Computed values

## Au$_{5}$Cu (space group P4/mmm, no. 123)
r²SCAN+SOC results
formation energy: -0.02 eV atom⁻¹

## Ag2ZnGeS4 (space group I-42m)
r2SCAN results
formation energy: -0.47 eV atom⁻¹
measured: Ag2ZnGeS4 (phase not stated): formation enthalpy = -449.2 kJ/mol (298.15 K, from equilibrium with GeS, GeS2 and ZnS, extrapolated from about 500 K, EMF of galvanic cells)

## HgMg$_{2}$SSe$_{2}$ (space group P3m1, no. 156)
LDA results
formation energy: -0.97 eV atom⁻¹

## Li2O (space group Pnma)
LDA results
remark: doubtful: it includes the strain energy of another functional's geometry
formation energy: -1.96 eV atom⁻¹
measured: Li2O (Fm-3m): formation enthalpy = -598 kJ/mol (298 K, Kubaschewski thermochemical tables)

## Sc$_{2}$Zn$_{2}$Zr (space group I4/mmm, no. 139)
r²SCAN+SOC results
formation energy: -0.18 eV atom⁻¹

## La$_{2}$MgO$_{6}$Ti (space group R-3, no. 148)
SCAN results
formation energy: -3.67 eV atom⁻¹

## TiMo2Sn (space group Ama2)
HSE06 results
remark: doubtful: it includes the strain energy of another functional's geometry
formation energy: -0.19 eV atom⁻¹

## GaP$_{2}$Y (space group P-4m2, no. 115)
r2SCAN results
formation energy: -0.73 eV atom⁻¹

## InSSc$_{2}$ (space group R-3m, no. 166)
optB88-vdW results
remark: doubtful: it includes the strain energy of another functional's geometry
formation energy: -1.29 eV atom⁻¹

## Al$_{3}$Cu$_{3}$Ir$_{2}$ (space group P-62m, no. 189)
r2SCAN results
formation energy: -0.47 eV atom⁻¹

## Be$_{2}$CdMg$_{3}$Te$_{6}$ (space group Cm, no. 8)
TPSS results
remark: doubtful: it includes the strain energy of another functional's geometry
formation energy: -0.61 eV atom⁻¹

## Cs2BiOF5 (space group I4mm)
HSE06 results
formation energy: -2.20 eV atom⁻¹

## Al$_{2}$AsGa$_{3}$Sb$_{4}$ (space group Imm2, no. 44)
r2SCAN results
formation energy: -0.28 eV atom⁻¹

## F$_{6}$HgNi (space group R-3, no. 148)
RPA@r²SCAN results
formation energy: -1.41 eV atom⁻¹

## NbHf3C4 (space group Pmmm)
PBEsol results
formation energy: -0.93 eV atom⁻¹

## BCoPtY$_{2}$ (space group P4/mmm, no. 123)
PBEsol results
formation energy: -0.46 eV atom⁻¹